First-principles data

r²SCAN gives Na₂TaNbO₆ (P2₁, no. 4) a density of 5.87 g/cm³, an energy above competing phases of 3 meV/atom and a cohesive energy of 6.18 eV/atom.
GGA-PBE gives Ta₆CoGe₂ (P6̄2m, no. 189) a formation energy of -0.31 eV/atom.
r²SCAN gives Er3Si5 (P-62m) a density of 7.01 g/cm³, an energy above competing phases of 10 meV/atom and a states at Fermi level of 0.31 per eV per atom.
r²SCAN predicts that Ni3Fe2GeO8 (R-3m) has a formation energy of -1.54 eV/atom.
the learned potential PET-OMATPES, at its own relaxed structure and not DFT's gives ReNiSi (P6̄2m, no. 189) a volume in a learned potential, at its own relaxed structure of 12.14 Å³ per atom, a formation energy in a learned potential, at its own relaxed structures of -0.349 eV per atom and an energy above rivals in a learned potential, at its own relaxed structures of 35 meV per atom.
GGA-PBE gives K2LiBi (P63/mmc) a magnetic moment of 0.00 μB/atom.
r2SCAN+rVV10 predicts that PtBr₄ (Fdd2, no. 43) has a computed band gap of 0.00 eV.
r2SCAN+rVV10 gives Cs4IrO4 (C2/m) a volume of 23.9 Å³/atom.
r²SCAN gives TaMn₄Fe₃ (P3̄m1, no. 164) (remark: the magnetic order is undecided) a magnetic moment of 0.00 μB/atom.
r2SCAN+U+rVV10 gives CoI₂ (Pna2₁, no. 33) a largest altermagnetic splitting of 0.16 eV, a mean altermagnetic splitting of 0.019 eV and a lead of the best altermagnetic order over the best other of 7.7 meV per magnetic atom.
r²SCAN gives Ti₃Sn₂ (R3̄m, no. 166) a volume of 21.2 Å³/atom.
r2SCAN+U gives ZnV₂O₆ (C2, no. 5) a computed least direct gap of 3.45 eV. When ZnV2O6 (C2/m) is measured, the smallest direct gap is 2.6 eV (powder, diffuse reflectance).
r²SCAN predicts that RbPdPb (F4̄3m, no. 216) has a formation energy of -0.15 eV/atom.
r²SCAN predicts that KTaWO₆ (P4₁, no. 76) has a volume of 15.6 Å³/atom.
G0W0 from r2SCAN predicts that CaTa₂O₆ (Pmc2₁, no. 26) (start: r²SCAN) has a least direct gap by G0W0 from r2SCAN of 4.90 eV and an excess of the least direct gap over the band gap by G0W0 from r2SCAN of 0.00 eV.
r²SCAN gives CaBe₃O₄ (Ama2, no. 40) a volume of 9.6 Å³/atom.
HSE gives AgHgOBr (Pmma, no. 51) a computed band gap of 1.67 eV.
r²SCAN gives ordered Rb₀.₅K₀.₅Sn (C2/c, no. 15) a magnetic moment of 0.00 μB/atom.
PBEsol+DMFT at 600 K, paramagnetic predicts that LaPd₂O₄ (I4₁/a, no. 88) (double counting: following, kelvin: 600) has a paramagnet's gap by DMFT of 0.0 eV, a mass enhancement by DMFT of 1.3, an electronic heat capacity coefficient γ by DMFT, per formula unit of 3.5 mJ/(mol K²), a paramagnet's largest lasting local moment along one axis by DMFT of 0.1 μB and a largest instantaneous local moment along one axis by DMFT of 1.04 μB.
HSE predicts that Y₂CdO₂Cl₄ (P2₁/m, no. 11) has a computed band gap of 5.36 eV.
HSE gives delafossite CuTaN₂ a computed least direct gap of 1.83 eV, a density of 9.12 g/cm³ and an energy above competing phases of 137 meV/atom.
r²SCAN gives Ca₂Fe₂O₅ (Pmc2₁, no. 26) a volume of 12.6 Å³/atom. Experiment gives Ca2Fe2O5 (Pnma) a volume of 12.40 Å³/atom (diffraction).
r2SCAN+U predicts that Tl7Mn2F11 (Amm2) has a computed least direct gap of 2.50 eV.
r2SCAN+rVV10 gives B₂Se₃ (Pnma, no. 62) a volume of 24.4 Å³/atom.
r2SCAN+U+rVV10 gives Ag₂FeI₄ (I4̄2m, no. 121) a density of 5.18 g/cm³ and an energy above competing phases of 30 meV/atom.
GGA-PBE gives CrTi2MoO8 (Imm2) a formation energy of -2.46 eV/atom.
r²SCAN predicts that NaRa₂CuO₄ (I4/mmm, no. 139) has a density of 7.30 g/cm³, an energy above competing phases of -27 meV/atom and a cohesive energy of 4.30 eV/atom.
r2SCAN+rVV10 predicts that CsSbTeO₆ (Imma, no. 74) has a volume of 14.8 Å³/atom.
r²SCAN predicts that AuCu3-type YTl₃ (Pm3̄m, no. 221) has a density of 11.01 g/cm³, an energy above competing phases of -22 meV/atom, a cohesive energy of 2.89 eV/atom and a states at Fermi level of 0.49 per eV per atom.
r²SCAN predicts that Mn2PI (P-3m1) has a magnetic moment of 0.00 μB/atom.
HSE06 with spin-orbit coupling gives Na₂PtH₄ (I4/mmm, no. 139) a computed band gap of 2.96 eV.
r2SCAN+U gives LiMnO(SO4) (P-1) (element: Li) a mean binding energy of the Li of 4.63 eV per atom, a mean voltage for removing all the Li of 4.63 V, a swelling with the Li, against the emptied crystal of 5.9 % and a mean voltage of taking out all its Li of 4.63 V.